How well do first-principles methods describe Sr2Cu3Se2O2 (I4/mmm)?

Lattice constant c
- calculated, r2SCAN: 19.11 Å
- measured: 18.82 Å (powder neutron diffraction)

Lattice constant a
- calculated, r2SCAN: 3.97 Å
- measured: 3.971 Å (powder neutron diffraction)